{"formula": "rock-salt SSn", "experimental value": "volume 24.39 Å³/atom (diffraction)", "xc": "r2SCAN", "volume per atom [Å³ per atom]": 24}
{"formula": "trigonal Ba₂OSe", "sg": "P3m1", "case": "keeping the Ba₂OTe lattice", "xc": "PBE", "mean nearest-neighbour distance [Å]": 2.833, "mean Se-site bond distance (CN = 4) [Å]": 3.181}